First-principles data

With GGA-PBE, we obtain for PbHfBa2O6 (space group P4/mmm) (-2.4% uniaxial deformation along [001]) a volume of 15.3 Å³/atom. With GGA-PBEsol, we obtain for Ga2Rh3La (space group P6/mmm) (-1% equibiaxial strain in (0001)) a volume of 16.9 Å³/atom. As measured, NbS2Cl2 (C2/m) has a volume of 21.90 Å³/atom (diffraction). Calculations on NbS2Cl2 (space group C2/m) with LDA yield a volume of 20.0 Å³/atom. Calculations on ordered Sn0.5Ge0.5 (space group P63mc) with GFN1-xTB (tight binding) yield a volume of 28.3 Å³/atom.